Co₇Ni₂Cu (P3m1, trigonal), at 4 GPa by PBEsol → density of electronic states g(E) within roughly 0.2 eV on either side of the Fermi level 0.860 states/eV per atom, spin polarization ratio near the Fermi energy -62.95 %, highest spin moment of any atom 1.574 μ_B
distorted-rutile niobium dioxide (I4₁/a, tetragonal) by r2SCAN+D3(BJ)-ATM → mean atomic volume 11.7 Å³ per atom [measured: volume = 11.69 Å³/atom (diffraction)]
Y₂SO₆ (I4̄2m, tetragonal) by PBEsol → calculated minimum direct band gap 5.479 eV
AgAuIn₈ (C222, orthorhombic) by r²SCAN → mass per unit volume 8.101 g/cm^3, mean NN distance 2.862 Å, lattice constant a 6.451 Å, cell length b 12.04 Å, unit-cell edge length c 6.454 Å, mean distance d_avg of the 4 nearest atoms from the In site 2.980 Å